Simulation summary

revPBE gives YVO4 in I41/amd a calculated least direct gap of 2.91 eV. In experiments on it, the band gap is 3.8 eV (zircon, single crystal, optical absorption and reflectance). r2SCANh gives Yb2Ni12P7 in P-6 a volume of 12.0 Å³/atom. As measured, it has a volume of 12.36 Å³/atom (diffraction).